Simulation summary

When SbB3O6 (space group C2, #5) is calculated with DFT-HSE06, the calculated Eg^dir is 5.80 eV, the mass per unit volume is 3.66 g/cm^3 and the decomposition energy (negative if stable) is -33 meV/atom.
When GaN5S5Cl4 (space group P1, #1) is calculated with DFT-HSE06, the calculated Eg^dir is 2.72 eV.
We ran DFT-HSE06 on ScAl(BO3)2 (space group R-3, #148) and found that its calculated Eg^dir is 6.75 eV.
When 1T'''-MoS2 (space group P31m) is calculated with DFT-HSE06, the calculated Eg^dir is 1.46 eV.
When Ca2BiVO6 (space group Cmc2_1, #36) is calculated with DFT-HSE06, the calculated Eg^dir is 4.21 eV.
We ran DFT-HSE06 on cubic pyrochlore Ca2Nb2O7 and found that its calculated Eg^dir is 2.93 eV.
We ran DFT-HSE06 on K2VO2N (space group Cmce, #64) and found that its calculated Eg^dir is 2.85 eV.
When NaNbSe2 (space group P6_3/mmc, #194) is calculated with DFT-HSE06, the calculated Eg^dir is 1.59 eV.
When MgNb2O4 (space group Pm, #6) is calculated with DFT-HSE06, the calculated Eg^dir is 2.34 eV.
In experiments on In0.5Ga0.5N (alloy, wurtzite, P63mc), the band gap is 1.75 eV (film, 295 K, optical absorption). We ran DFT-HSE06 on InGaN2 (space group P3m1) and found that its calculated Eg^dir is 1.45 eV, its mass per unit volume is 6.59 g/cm^3 and its decomposition energy (negative if stable) is 119 meV/atom.
We ran r2SCAN+rVV10 on LiAl(CN2)2 (space group P2/m, #10) and found that its calculated Eg^dir is 3.70 eV.
We ran DFT-HSE06 on Li8ZrO6 (space group R-3, #148) and found that its calculated Eg^dir is 6.89 eV.